## Ba2MgHg3Bi4 [P-4m2]
r2SCAN+rVV10 results
cell volume per atom: 32 Å³ per atom

## tetragonal Bi2CaSrK2 [P-4m2, #115]
PBE results
net spin moment: 0.0 μB/atom

## tetragonal NiAgRb2F5 [P4/mmm, #123]
r2SCAN+U results
ferromagnetic stabilization energy at fixed geometry: -30.0 meV per magnetic atom
change in E_AFM − EFM per 1% volume expansion: 1.05 meV per magnetic atom
relative volume excess of the ferromagnetic state over the antiparallel spin state: 0.19 %
ratio of local moment magnitudes in the ferromagnetic state to those in the antiferromagnetic state: 1.01
fraction of the energy advantage of antiparallel over parallel spins lost on a 1% increase in volume: 3.5 %
E_↑↑ − E_↑↓ with the same cell and atomic positions for both spin configurations: 30 meV per magnetic atom

## cubic TaAu3Se4 [P-43m, #215]
r2SCAN+rVV10 results
D_calc: 8.30 g/cm^3
energy above the lowest-energy combination of other phases: 112 meV/atom
cohesive energy (E_coh): 4.11 eV per atom

## cubic Be2Pd [Fm-3m, #225]
r²SCAN results
D_calc: 5.49 g/cm^3
cohesive energy (E_coh): 3.86 eV per atom
electronic DOS g(EF): 0.31 per eV per atom

## rhombohedral beryllium carbonate [R3c, #161]
r2SCAN+rVV10 results
shear modulus μ: 26 GPa
E: 67 GPa

## MgSO4 [I-4]
HSE06 results
cell volume per atom: 18 Å³ per atom
experimental value: MgSO4 (Pnma): volume 11.39 Å³/atom (300 K, diffraction)

## orthorhombic ZnCu2Ca2Si3 [Amm2, #38]
r²SCAN results
formation enthalpy: -0.4 eV per atom

## tetragonal magnesium boron nitride [P4/mmm, #123]
r²SCAN results
formation enthalpy: -1.0 eV per atom

## rhombohedral TiAlO3 [R32, #155]
PBE results
cell volume per atom: 10 Å³ per atom

## rhombohedral VMnO3 [R3c, #161]
PBE results
D_calc: 5.10 g/cm^3
cohesive energy (E_coh): 5.68 eV per atom
electronic DOS g(EF): 0.41 per eV per atom

## Mg3Sn [Pm-3m]
r²SCAN results
D_calc: 3.60 g/cm^3
energy above the lowest-energy combination of other phases: 51 meV/atom
cohesive energy (E_coh): 2.24 eV per atom
electronic DOS g(EF): 0.34 per eV per atom

## rhombohedral Al3ZnTa2 [R-3m, #166]
r²SCAN results
cell volume per atom: 15 Å³ per atom

## orthorhombic Hf2NaN3 [Cmc2_1, #36]
HSE06 results
calculated smallest direct gap: 4.12 eV

## orthorhombic CrTl2Cl4 [Cmce, #64]
r2SCAN+U results
formation enthalpy: -1.3 eV per atom

## rhombohedral indium hydroxide [R3c, #161]
r2SCAN+rVV10 results
calculated band gap: 3.6 eV
experimental value: In(OH)3 (Im-3): band gap 5.15 eV

## orthorhombic GaScSr2O5 [Ima2, #46]
DD-r2SCANH with spin-orbit coupling results
calculated band gap: 5.8 eV

## SrMnF6 [R-3m]
r2SCAN+U results
cell volume per atom: 12 Å³ per atom

## triclinic P4N3Cl11 [P1, #1]
r2SCAN+D4 results
net spin moment: 0.0 μB/atom

## tetragonal NaKO [P4/nmm, #129], start: HSE06
derived from G₀W₀@HSE06 results
band gap increase from HSE06 to G0W0: 1.42 eV

## Cs2NiSb2 [Cmcm]
r²SCAN results
cell volume per atom: 38 Å³ per atom

## monoclinic palladium trichloride [C2/c, #15]
r2SCAN+rVV10 results
maximum local moment m_max: 0.88 μ_B
μ_0M_s: 0.13 T

## CaCuO2 [Cmcm]
PBEsol results
net spin moment: 0.0 μB/atom

## Sr3Cr10O16 [Cmm2]
r2SCAN+U results
cell volume per atom: 12 Å³ per atom